Computed values

Formula	Symmetry	System	Method	Volume [Å^3/atom]	observed
Ga5Al3Sb8	Amm2	-	GGA-PBEsol	28.8	-
trigonal PtAl$_5$	P$\bar{3}$m1, trigonal	-	HSE	15.9	-
B2 ruthenium monoaluminide	Pm$\bar{3}$m, cubic	uniaxial strain ε = -4.5% along [111]	rev-vdW-DF2	13.2	unstrained RuAl (Pm-3m): volume = 13.39 Å³/atom (diffraction)
tetragonal Nb$_2$Cu	P4/nmm, tetragonal	-	GGA-PBEsol	15.7	-
MoAl2Cu	P4/mmm	-	GGA-PBEsol	13.9	-
orthorhombic Fe$_2$BiSbO$_8$	Immm, orthorhombic	-	r2SCAN+rVV10	11.5	-
cubic TiMnRhSn	F$\bar{4}$3m, cubic	-	vdW-DF3-opt1	14.6	-
NbRu3Si2	P4/mmm	-	TPSS	13.5	-